Simulation summary

crystal, space group, method, mean atomic volume [Å3/atom], measured
hexagonal InS, "P6₃/mmc, No. 194", PBE+D3(BJ), 26, InS (Pnnm): volume = 23.29 Å³/atom (diffraction)
trigonal FeCl₃, "P312, No. 149", rev-vdW-DF2, 23, FeCl3 (R-3): volume = 23.04 Å³/atom (diffraction)
tetragonal TaNbSe₈, "P422, No. 89", SevenNet-0 (machine-learned potential), 23, -
cubic Co₃Fe, "Pm3̄m, No. 221", MEAM (force field), 11, -
calcite-type SrCO₃, -, DFT-LDA, 14, SrCO3 (Pnma): volume = 12.95 Å³/atom (diffraction)
monoclinic WMoGe₂Si₂, "C2/m, No. 12", GGA-PBE, 15, -
wurtzite GaN, "P6₃mc, No. 186", vdW-DF-cx, 12, volume = 11.52 Å³/atom (diffraction)
monoclinic ZrTi₃N₄, "C2/m, No. 12", PET-MAD-S 1.6 (machine-learned potential), 10, -
GeSiO4, I41md, rigid-ion Morse (force field), 9, -
tetragonal Ag₂Cu₂Al, "I4mm, No. 107", PET-OMAD-S (machine-learned potential), 14, -
TaW6, C2/m, GGA-PBEsol, 16, -
chalcopyrite CdGeAs₂, -, SevenNet-l3i5 (machine-learned potential), 26, -
tetragonal Pb₂SSe, "P4/mmm, No. 123", r²SCAN, 28, -
beta-Si₃N₄, -, PET-OMAD-S (machine-learned potential), 10, volume = 10.42 Å³/atom (diffraction)
TaNbV2O8, P-1, CHGNet 0.3.0 (machine-learned potential), 12, -
Be, P63/mmc, PW91, 8, volume = 8.11 Å³/atom (diffraction)
monoclinic GeSi₂O₆, "C2/c, No. 15", GGA-PBE, 11, -
ZrGeO4, F222, vdW-DF-C09, 13, ZrGeO4 (I41/a): volume = 10.41 Å³/atom (diffraction)
CdZnSSe, R3m, r²SCAN, 24, -
KLaC2O6, Pmn21, SevenNet-0 (machine-learned potential), 14, -
tetragonal LiCuO, "I4/mmm, No. 139", rigid-ion Morse (force field), 12, volume = 11.50 Å³/atom (diffraction)
monoclinic Co₆Pd, "C2/m, No. 12", GGA-PBEsol, 11, -
GaScO3, C2/m, GGA-PBE, 12, -
monoclinic Ni₂GeSi, "P2₁/m, No. 11", GGA-PBE, 13, -
cubic CsNaSe, "F4̄3m, No. 216", r²SCAN, 41, CsNaSe (P4/nmm): volume = 33.56 Å³/atom (diffraction)
HfZrSiGeO8, Pm, r2SCAN+D3(BJ), 11, -
Ga3AsP2O12, C2, GGA-PBEsol, 13, -
A15 Nb₃Sn, -, r²SCAN, 19, volume = 18.42 Å³/atom (diffraction)
cubic CuAg₃Br₄, "P4̄3m, No. 215", vdW-DF-cx, 28, -
monoclinic Sc₄AlInN₆, "Pm, No. 6", GGA-PBEsol, 11, -
monoclinic Hf₄AuCu, "C2/m, No. 12", GGA-PBE, 20, -
tetragonal Rh₂NiPtPb₈, "P422, No. 89", GGA-PBE, 23, -